## CdZnGe₄O₁₀ (No. 38)
r²SCAN results
atomic volume: 11.3 A^3/atom

## BaBe₃O₄ (No. 190)
PBEsol results
atomic volume: 10.8 A^3/atom

## Cu3In2GaSe6 (P-4m2), -1% biaxial strain in the (001) plane
SevenNet-0 (machine-learned potential) results
atomic volume: 24.3 A^3/atom

## rhombohedral perovskite mercury titanate (No. 167), +1% axial strain in the [11̄00] direction
PET-MAD-S 1.6 (machine-learned potential) results
atomic volume: 11.5 A^3/atom

## In₂AlGaO₆ (No. 146), -3% (0001) biaxial strain
PBE results
atomic volume: 10.6 A^3/atom

## Si₂GeSn (No. 156), +3% axial strain in the [112̄0] direction
LDA results
atomic volume: 23.8 A^3/atom

## ScLuO3 (P3m1)
PBEsol results
atomic volume: 11.7 A^3/atom

## PbVCSn (No. 156)
PET-OMat-S (machine-learned potential) results
atomic volume: 21.4 A^3/atom

## PbBi₄Te₇ (No. 164)
rev-vdW-DF2 results
atomic volume: 34.7 A^3/atom

## iron dioxide (No. 227)
PET-OMat-S (machine-learned potential) results
atomic volume: 12.6 A^3/atom
measured: FeO2 (P1): volume = 14.21 Å³/atom (diffraction)

## orthorhombic SRO, -2% axial strain in the [001] direction
SevenNet-l3i5 (machine-learned potential) results
atomic volume: 12.5 A^3/atom
measured: unstrained SrRuO3 (Pnma): volume = 12.08 Å³/atom (diffraction)

## PtPdTe₂Se₂ (No. 6)
PBEsol results
atomic volume: 21.6 A^3/atom

## AlBAsSb (No. 160)
PET-OMat-S (machine-learned potential) results
atomic volume: 20.0 A^3/atom

## nisbite (nickel diantimonide), -1.5% (010) biaxial strain
PET-MAD-S 1.6 (machine-learned potential) results
atomic volume: 20.8 A^3/atom
measured: unstrained NiSb2 (Pnnm): volume = 20.95 Å³/atom (diffraction)

## BaPbCl₆ (No. 166)
WC results
atomic volume: 28.2 A^3/atom

## Si₅C₄Ge (No. 8), +2.4% (001) biaxial strain
PBEsol results
atomic volume: 12.3 A^3/atom

## CdHg₄Te₅ (No. 119), -0.75% (100) biaxial strain
PBE results
atomic volume: 36.5 A^3/atom

## MgZnO₂ (No. 122), -0.5% (100) biaxial strain
rigid-ion Morse (force field) results
atomic volume: 11.9 A^3/atom

## tetragonal lead titanate (No. 99), +1.6% axial strain in the [001] direction
PBE results
atomic volume: 14.2 A^3/atom
measured: unstrained PbTiO3 (P4mm): volume = 12.66 Å³/atom (90 K, diffraction)

## magnesium metasilicate ilmenite
LDA results
atomic volume: 8.6 A^3/atom
measured: volume = 8.75 Å³/atom (diffraction)

## Y2Sc5GaN8 (P4/mmm)
r²SCAN results
atomic volume: 12.1 A^3/atom

## Ga₄AlAs₅ (No. 82)
PBEsol results
atomic volume: 22.8 A^3/atom

## Si₃Ge₅ (No. 25)
GFN1-xTB (tight binding) results
atomic volume: 23.4 A^3/atom

## Ge2As2Te5 (P-3m1), at 1 GPa
rev-vdW-DF2 results
atomic volume: 27.0 A^3/atom

## platinum silicide (No. 221)
PBE results
atomic volume: 14.6 A^3/atom
measured: PtSi (Pnma): volume = 14.95 Å³/atom (diffraction)

## Pb3ZnS2Te2 (P4/mmm)
PBE results
atomic volume: 29.2 A^3/atom

## rock-salt germanium monosulfide
LDA results
atomic volume: 18.5 A^3/atom
measured: GeS (Pnma): volume = 20.48 Å³/atom (diffraction)

## α-Si3N4 (P31c)
GFN1-xTB (tight binding) results
atomic volume: 11.4 A^3/atom
measured: volume = 10.49 Å³/atom (diffraction)

## niobium dioxyfluoride (No. 123)
CHGNet 0.3.0 (machine-learned potential) results
atomic volume: 15.9 A^3/atom

## SnSi₃C₄ (No. 156), +1% (0001) biaxial strain
PBEsol results
atomic volume: 11.9 A^3/atom

## TlSe-type InGaSe₂, -4.5% (100) biaxial strain
PBE results
atomic volume: 25.3 A^3/atom

## sodium arsenide (No. 194)
LDA results
atomic volume: 23.4 A^3/atom
measured: volume = 25.17 Å³/atom (diffraction)